Crystal	Space group	Case	experiment	Method	Remark	Calculated VBM–CBM gap [eV]
intermetallic CoPtCu	P3m1, #156	+0.8% biaxial strain parallel to (0001)	-	GGA-PBEsol	-	0.00
BN	P-6m2	-	optical gap 6.04 eV (deep-UV cryogenic micro-photoluminescence of the exciton)	r²SCAN	-	4.90
InP (indium phosphide)	-	-	band gap 1.42 eV	GW (G₀W₀@PBE)	-	1.17
HfCl$_4$ (hafnium chloride)	C2/c, #15	-	-	HSE	-	5.11
GeN$_8$Si$_2$Sn$_3$	Pm, #6	-	-	PBEsol+D3	-	1.05
MgAgAs-type GePtTi	-	-	-	HSEsol	-	1.58
HfWTi$_2$C$_4$ (hafnium tungsten titanium carbide)	C2/m, #12	-	-	GGA-PBE	-	0.00
Hf3Si3N8	Pm	on the lattice of Ge3Si3N8	-	PW91	-	1.33
CuAlTi2O6	R3	+1.2% biaxial strain in the (0001) plane	-	HSEsol	-	2.25
K2WAgBr6	Fm-3m	at 2 GPa	-	GGA-PBE	-	0.00
AsGa$_2$InP$_2$	Imm2, #44	-	-	PBE+D3(BJ)	-	0.70
CaGaGeH	P3m1	+1% biaxial strain in the (0001) plane	-	revPBE	-	0.43
HgPbSe2	P4/mmm	-	-	PBE+D3(BJ)	-	0.00
AlB$_3$N$_4$	P$\bar{6}$m2, #187	at a pressure of 6 GPa	-	LDA	-	1.53
MgCdZn$_2$O$_4$ (magnesium cadmium zinc oxide)	P3m1, #156	at a pressure of 4 GPa	-	HSE06@PBE	-	2.06
TaNbB$_2$ (tantalum niobium boride)	P2$_1$/m, #11	ordered P21/m structure with 40% unlike-atom pairs	-	GGA-PBE	-	0.00
CGe$_3$Si$_3$Sn	Cm, #8	+1% axial strain in the [100] direction	-	HSE06@PBE	doubtful: the step to a band edge, which was taken from another method's bands, may not hold here	0.42
As$_3$Ga$_4$P	Pm, #6	at a pressure of 1 GPa	As3Ga4P (alloy, F-43m): band gap 1.72 eV (film, photoluminescence)	PBE+D3	-	0.96
IPW	-	sheet, isotropic in-plane strain of +3%	-	r²SCAN	-	0.00
Al$_5$N$_2$P$_3$	R3m, #160	-	-	HSE	-	0.66
Pb$_3$SnZr$_2$O$_9$ (lead tin zirconium oxide)	Cmmm, #65	-	-	HSE06@PBE	-	3.72
intermetallic NdFeNi$_4$	P$\bar{6}$m2, #187	ε = -3.6% along [0001], all other strain components zero	-	GGA-PBEsol	-	0.00
Pb$_2$HfTiO$_6$ (lead hafnium titanium oxide)	P4mm, #99	-	-	GGA-PBEsol	-	2.39
Hf2ZrS2Se4	-	sheet, +1.5% uniaxial strain in its plane, at right angles to a shortest lattice vector	-	LDA	-	0.75